HSE predicts that ordered In0.5Ga0.5N (R3m, no. 160) has a computed Eg of 1.25 eV. As measured, In0.5Ga0.5N (alloy, wurtzite, P63mc) has a band gap of 1.75 eV (film, 295 K, optical absorption). HSE gives ordered AlP0.5As0.5 (P3m1, no. 156) a computed Eg of 2.45 eV. DFT-LDA gives Ga2SbBi (P4mm, no. 99) a computed Eg of 0.00 eV. mBJ gives Ba3Sn2 (P43212, no. 96) (-1% uniaxial deformation along [001]) (remark: doubtful: the k-points may have missed a band edge, or a crossing of bands) a computed Eg of 0.70 eV. r²SCAN predicts that Si3C (P3m1, no. 156) (6 GPa) has a computed Eg of 0.00 eV. HSE03 predicts that Mg5Cd2O7 (C2/m) has a computed Eg of 2.94 eV. r2SCAN+rVV10 gives ZrAl2Pb (Pmm2, no. 25) a computed Eg of 0.00 eV. r2SCAN+D4 gives GaBN2 (P-4m2) a computed Eg of 3.61 eV. r²SCAN gives scandium arsenate (ScAsO4) (I-4m2, no. 119) (lattice fixed to that of ScSbO4) (remark: doubtful) a computed Eg of 4.98 eV. HSE predicts that thallium indium disulfide-III (P63/mmc, no. 194) has a computed Eg of 0.76 eV. When TlInS2 (layered, C2/c) is measured, the band gap is 2.28 eV (fundamental absorption edge). GGA-PBE gives SrPbTi2O6 (Fm-3m, no. 225) (+1.5% uniaxial deformation along [111]) a computed Eg of 1.84 eV. In the lab, Pb0.5Sr0.5TiO3 (alloy) shows an optical gap of 3.55 eV (film). rev-vdW-DF2 gives Zr2TiMoS8 (P2/m) (-2% uniaxial strain along [100]) a computed Eg of 0.00 eV. PBEsol+D3 predicts that AgCuF4 (P21/c, no. 14) (remark: doubtful: it relaxed to a cell whose proportions differ from the given one's by over 8%) has a computed Eg of 0.00 eV. HSE predicts that tetragonal SrSnO3 (I4/mcm) has a computed Eg of 3.42 eV. Measurements on SrSnO3 (perovskite, Pnma) find an optical gap of 4.06 eV. GGA-PBEsol predicts that Ga7P4Sb3 (Cm) (Cm order with 48% unlike pairs) has a computed Eg of 0.15 eV. B3LYP predicts that FeTeSe (Pmn21, no. 31) (+0.75% uniaxial deformation along [010]) has a computed Eg of 1.74 eV. GW (G0W0@PBE) predicts that YTaN2F2 (P-4m2, no. 115) has a computed Eg of 3.16 eV. PBE+D3(BJ) gives Ti3MoS8 (P-6m2, no. 187) (+0.8% uniaxial deformation along [11-20]) a computed Eg of 0.00 eV. r²SCAN gives Pb2Si6C5Ge3 (P3m1) a computed Eg of 0.00 eV. HSE gives an isolated sheet of Sn2GeSe6 a computed Eg of 1.13 eV. HSE06@PBE gives MgCdS2 (R-3m) (-2.4% uniaxial strain along [11-20]) a computed Eg of 2.23 eV. B3LYP gives SnPb3Se3Te (Pm, no. 6) (remark: doubtful: the step to a band edge, which was taken from another method's bands, may not hold here) a computed Eg of 0.95 eV. PW91 gives an isolated sheet of antimony(III) selenide (Sb2Se3) (lattice fixed to that of Sb2S3) a computed Eg of 0.95 eV. GGA-PBE predicts that ZnGe2SnO5 (P3m1, no. 156) has a computed Eg of 0.00 eV. DFT-LDA predicts that Mg6WSeO12 (R-3, no. 148) has a computed Eg of 2.69 eV. HSE gives 4H-silicon carbide (+3% uniaxial deformation along [0001]) a computed Eg of 2.98 eV. In the lab, unstrained SiC (4H, P63mc) shows a band gap of 3.23 eV (approximate). HSE predicts that lithium tantalate (LiTaO3) (Cmcm, no. 63) (-3% equibiaxial strain in (100), other strain components zero) has a computed Eg of 5.26 eV. When unstrained LiTaO3 (R3c) is measured, the band gap is 4.6 eV. rev-vdW-DF2 predicts that PbGeO2 (Cm, no. 8) (lattice fixed to that of SnGeO2) has a computed Eg of 1.47 eV. GGA-PBE predicts that antifluorite disodium sulfide (Fm-3m, no. 225) (biaxially strained by +1% in the (001) plane) has a computed Eg of 2.39 eV. GW (G0W0@PBE) predicts that cubic calcium titanium oxide (Pm-3m, no. 221) has a computed Eg of 3.35 eV. As measured, CaTiO3 (Pnma) has a band gap of 3.2 eV (powder, 295 K, UV-vis absorption). SCAN predicts that SiGa (I-4m2, no. 119) has a computed Eg of 0.00 eV. PBE+SOC predicts that tin(II) fluoride (SnF2) (Fm-3m, no. 225) (lattice fixed to that of PbF2) has a computed Eg of 3.23 eV.